Simulation summary

(110) Al2CuAg surface [Pmmm], 4.1 Å thin film by DFT-PBEsol => electron work function 4.45 eV
(110) GaLiAu surface [F-43m], 6.4 Å thin film by DFT (r2SCAN) => electron work function 3.61 eV
AlInS3 [Cm], nanosheet, 3-layer stack by PET-OMat-S+D3(BJ) (machine-learned potential) => cleaving energy 0.34 J/m2
Sn2TiS6, hafnium-for-tin substitution (Hf(Sn)) in a sheet, 1 of 6 replaced by DFT-PBE (remark: doubtful: the cells may differ in a second way, such as a distortion that only some of them made, so their differences needn't come from the stated change) => conduction band minimum below the vacuum level 5.79 eV
(010) SnPbS2 surface [Amm2], 6.1 Å thin film by rVV10 (remark: doubtful: it includes the strain energy of another functional's geometry) => specific surface energy 0.63 J/m2
(0001) alpha-Sc surface, 10.2 Å thin film by PET-OMat-S (machine-learned potential) => specific surface energy 1.07 J/m2
Au2Na4CSe [Amm2], tellurium-for-selenium substitution (Te(Se)), 1 of 4 replaced by DFT-PBEsol => unit-cell parameter a 6.325 Å, unit cell dimension b 8.722 Å, unit-cell parameter c 6.197 Å, average distance from the dopant site to its 6 nearest neighbors 3.001 Å, change in cell volume per atom 6.144 %
AlGaN2 [P1], arsenic-for-nitrogen substitution (As(N)) (site 3 of 6), 1 of 12 replaced by LAK (remark: doubtful: it includes the strain energy of another functional's geometry) => substitutional energy 4.99 eV
In3Al2P5 [Cm], neutral Al vacancy (site 1 of 2), 30-atom cell by PBE+D3 (remark: doubtful: the moment doesn't fit the electron count, so bands are partly filled on this k-mesh) => theoretical widest gap in the density of states around EF 0.847 eV, theoretical E_LUMO − E_HOMO 0.000 eV [lab value: In3Al2P5 (alloy, P63mc): band gap = 2.23 eV (nanostructure, 300 K, photoluminescence)]
Ta3CN2 [Cm], phosphorus-for-nitrogen substitution (P(N)) (site 1 of 2), 1 of 12 replaced by DFT (LDA) (remark: doubtful: it includes the strain energy of another functional's geometry) => substitutional energy 3.81 eV
Al2Ga2N3P [P3m1], neutral phosphorus-on-nitrogen antisite defect (P(N)) (site 2 of 3), 32-atom supercell, elemental reference states by PBE+D4 (remark: doubtful: it includes the strain energy of another functional's geometry) => formation energy 2.59 eV
PtNa2C2 [P-3m1], neutral interstitial copper atom (Cu(i)), 30-atom supercell, elemental reference states by DFT (r2SCAN) (remark: doubtful) => formation energy 0.84 eV